The (10-10) facet of MgZn2-type HfAl<sub>2</sub> (4.5 Å thin film) was studied in DFT (PBE) (remark: doubtful: it includes the strain energy of another functional's geometry), where its surface energy equals 1.8 J m-2.

Within PBE0@PBE, the (11-20) facet of ordered NaTa<sub>0.5</sub>Nb<sub>0.5</sub>O<sub>3</sub> in R-3 (11.1 Å thin film) is found to have an E<sub>vac</sub> − E<sub>VBM</sub> of 8.0 eV.

Within HSE06 hybrid DFT, neutral Va<sub>S</sub> in ordered W<sub>0.5</sub>Mo<sub>0.5</sub>S<sub>0.5</sub>Te<sub>1.5</sub> in P3m1 (24-atom simulation cell) (remark: doubtful) is found to have a total spin magnetic moment of the cell of 0.500 Bohr magnetons and a largest local spin magnetic moment μ<sub>spin</sub> of 0.260 Bohr magnetons.

The (10-11) facet of hcp Y in P6<sub>3</sub>/mmc (10.9 Å thin film) was studied in vdW-DF-C09, where its surface energy equals 1.3 J m-2.

C<sub>N</sub> (site 2 of 2) in BN in P-6m2 (site fraction 1/18) was studied in rev-vdW-DF2, where its unit-cell edge length a equals 2.522 Å, its unit-cell parameter c equals 6.455 Å, its avg. dopant–NN distance (3 neighbors) equals 1.506 Å and its relative change in volume per atom equals 0.486 %.

Within revTPSS, Ca<sub>9</sub>Sn<sub>2</sub>GeO<sub>3</sub> in P-3m1 (remark: doubtful: it includes the strain energy of another functional's geometry) is found to have a formation energy per atom of -1.7 eV atom⁻¹.

Ga4SbP3 in P-43m was studied in PBE+D3, where its K<sub>0</sub> equals 69 GPa.

Experimentally, CoPt (P4/mmm) has a formation enthalpy of -26.8 kJ/mol (ordered). Within PET-OMat-S (machine-learned potential), L11 CoPt in R-3m is found to have a formation energy per atom of 0.0 eV atom⁻¹.

Neutral Va<sub>Al</sub> in ordered Mg<sub>0.5</sub>Zn<sub>0.5</sub>Al<sub>2</sub>O<sub>4</sub> in F-43m (28-atom simulation cell) was studied in DFT (PBE), where its total spin magnetic moment of the cell equals 3 Bohr magnetons and its largest local spin magnetic moment μ<sub>spin</sub> equals 0.389 Bohr magnetons.

Within PBE+D3(BJ), a sheet of In3GaTeSe3 in Cm (1 layer) is found to have a mean NN distance of 2.614 Å, a geometric thickness (center to center of the outermost atoms) of 5.412 Å, a unit-cell edge length a of 4.046 Å and a lattice constant b of 6.990 Å.

Within LAK, Ta<sub>3</sub>Zr<sub>3</sub>Sn<sub>2</sub> in Pmm2 is found to have a D(E) averaged from about 0.4 eV below to about 0.4 eV above E<sub>F</sub> of 1.083 states/eV per atom.

Ta<sub>Nb</sub> in NbWS<sub>4</sub> in P-6m2 (site fraction 1/4) was studied in r2SCAN+rVV10, where its D(E) averaged from about 0.4 eV below to about 0.4 eV above E<sub>F</sub> equals 0.310 states/eV per atom.

Zn<sub>Al</sub> in α-RbAlF<sub>4</sub> in P4/mbm (site fraction 1/4) was studied in DFT (PBE), where its unit-cell edge length a equals 5.296 Å, its unit-cell parameter c equals 6.363 Å, its avg. dopant–NN distance (6 neighbors) equals 1.966 Å and its relative change in volume per atom equals 2.276 %.

A neutral Te vacancy (next to 4 Te and 2 Zr) in a sheet of ZrTe5 (36-atom cell, Zr-rich) was studied in DFT (PBEsol) (remark: doubtful: it includes the strain energy of another functional's geometry), where its formation energy equals 1.3 eV.

FeTeS in Pmn2<sub>1</sub> was studied in DFT (PBEsol), where its cell volume per atom equals 17 A^3/atom.

S substituting for P in InGaPAs in R3m (1 in 7) was studied in DFT (PBE), where its unit-cell edge length a equals 4.155 Å, its unit-cell parameter c equals 20.39 Å, its avg. dopant–NN distance (4 neighbors) equals 2.606 Å and its relative change in volume per atom equals 1.247 %.

Within PBEsol+D3(BJ), Au3In in Pmmn (remark: doubtful: it includes the strain energy of another functional's geometry) is found to have a formation energy per atom of -0.1 eV atom⁻¹.

Within PBE+D3(BJ), a two-dimensional crystal of Hf<sub>2</sub>ZrSe<sub>3</sub>Te<sub>3</sub> in Cm (thickness of 2 layers) is found to have a mean NN distance of 2.734 Å, a geometric thickness (center to center of the outermost atoms) of 10.13 Å and a mean interlayer distance of 6.435 Å.

The (11-20) facet of ordered Mg<sub>0.5</sub>Zn<sub>0.5</sub>S<sub>0.5</sub>Se<sub>0.5</sub> in P3m1 (6.1 Å thin film) was studied in HSE06@PBE, where its E<sub>vac</sub> − E<sub>VBM</sub> equals 6.8 eV.

Within DFT (PBE), the (100) facet of tetragonal GeO<sub>2</sub> (4.4 Å thin film) is found to have a surface energy of 0.8 J m-2.

Within DFT (PBEsol), the (100) facet of CrCS in Pmn2<sub>1</sub> (4.3 Å thin film) (remark: doubtful: the cell's symmetry or starting geometry may have kept it from a lower structure) is found to have a geometric slab thickness excluding atomic radii of 3.576 Å.

Within r2SCAN meta-GGA, Zn<sub>Na</sub> in NaFeO<sub>2</sub> in C2/m (site fraction 1/8) (remark: doubtful: the moment doesn't fit the electron count, so bands are partly filled on this k-mesh) is found to have a calculated largest energy gap near the Fermi level of 0.673 eV and a calculated HOMO-LUMO energy gap ΔE<sub>HL</sub> of 0.000 eV.

V substituting for Hf (site 3 of 3) in Hf3Zr3N4O6 in Cm (11.1% V) was studied in r2SCAN meta-GGA, where its total spin magnetic moment of the cell equals 1 Bohr magnetons and its largest local spin magnetic moment μ<sub>spin</sub> equals 0.837 Bohr magnetons.

Within DFT-LDA, Te substituting for I in NbSbI in P-6m2 (12.5% Te) is found to have a D(E) averaged from about 0.4 eV below to about 0.4 eV above E<sub>F</sub> of 0.604 states/eV per atom.

Within r2SCAN0, a neutral Se vacancy (site 1 of 3) in InGa3Se3S in P3m1 (32-atom cell) is found to have a calculated largest energy gap near the Fermi level of 1.533 eV and a calculated HOMO-LUMO energy gap ΔE<sub>HL</sub> of 1.533 eV.

A sheet of SnF4 in I4/mmm (1 layer) was studied in PBE+D3(BJ), where its E<sub>vac</sub> − E<sub>VBM</sub> equals 10.6 eV.

Experimentally, bulk SiO2 (P42/mnm) has an optical gap of 8.75 eV (single crystal, 290 K, optical absorption threshold). The (100) facet of rutile-type SiO<sub>2</sub> (6.3 Å thin film) was studied in HSE06@PBE, where its calculated minimum direct band gap equals 6.727 eV.

Cl<sub>S</sub> (site 1 of 3) in a sheet of ordered PtSe<sub>0.25</sub>S<sub>1.75</sub> (site fraction 1/21) was studied in DFT (PBEsol) (remark: doubtful), where its work function Φ equals 5.0 eV.

Ba2RuSnO6 in Fm-3m was studied in r2SCAN meta-GGA (remark: doubtful), where its D(E) averaged from about 0.4 eV below to about 0.4 eV above E<sub>F</sub> equals 0.344 states/eV per atom and its spin polarization P close to the Fermi level equals -83.82 %.

Zn3SSeTe in P3m1 was studied in Stillinger-Weber (force field), where its minimum optical phonon frequency ω<sub>min</sub> at the Γ point (imaginary modes negative) equals 65.09 1/cm.

Fe2RhCo in Fm-3m was studied in MACE-MPA-0 (machine-learned potential), where its formation energy per atom equals 0.0 eV atom⁻¹.

Within DFT (PBE), the (010) facet of ordered PbS<sub>0.8</sub>Se<sub>0.2</sub> in C2/m (8.6 Å thin film) is found to have an EA of 3.3 eV.